PBE0@PBE gives the (010) surface of CdZnSe2 in Cm (8.3 Å film) a computed electronic band gap of 3.34 eV. In the lab, bulk CdZnSe2 (alloy, F-43m) shows a band gap of 2.1 eV (experimental value quoted from Adachi's 2009 compilation).
vdW-DF-C09 predicts that the (100) surface plane of LaCoSi in P4/nmm (4.1 Å thick film) has a maximum site-projected spin moment of 0.000 Bohr magnetons.
PW91 predicts that Ti2SeS in P-6m2 has a density of states within about 0.2 eV of the Fermi energy of 0.543 states/eV per atom and a ⟨vF⟩ of 2.492 10⁵ m/s.
PBE gives the (11-20) surface plane of BiRuO3 in R3c (8.7 Å thick film) a specific surface energy of 0.80 J m-2.
PBEsol gives Si3GeSn2 in Imm2 a density of states within about 0.4 eV of the Fermi energy of 0.130 states/eV per atom.
PBEsol gives CsRbRe2N4F4 in C2 (remark: doubtful: the cell and its end members may not have kept one structure) an excess enthalpy over a mechanical mixture of C2/c CsReN2F2 and C2/c RbReN2F2 of 2.109 meV atom⁻¹.
PBEsol predicts that AuInSn2 in P4/mmm has a minimum optical phonon frequency ω_min at the Γ point (imaginary modes negative) of 42.53 cm⁻¹.
PBE predicts that the (100) surface plane of NaScZn4N4 in P2/m (11.5 Å thick film) has a computed electronic band gap of 1.02 eV.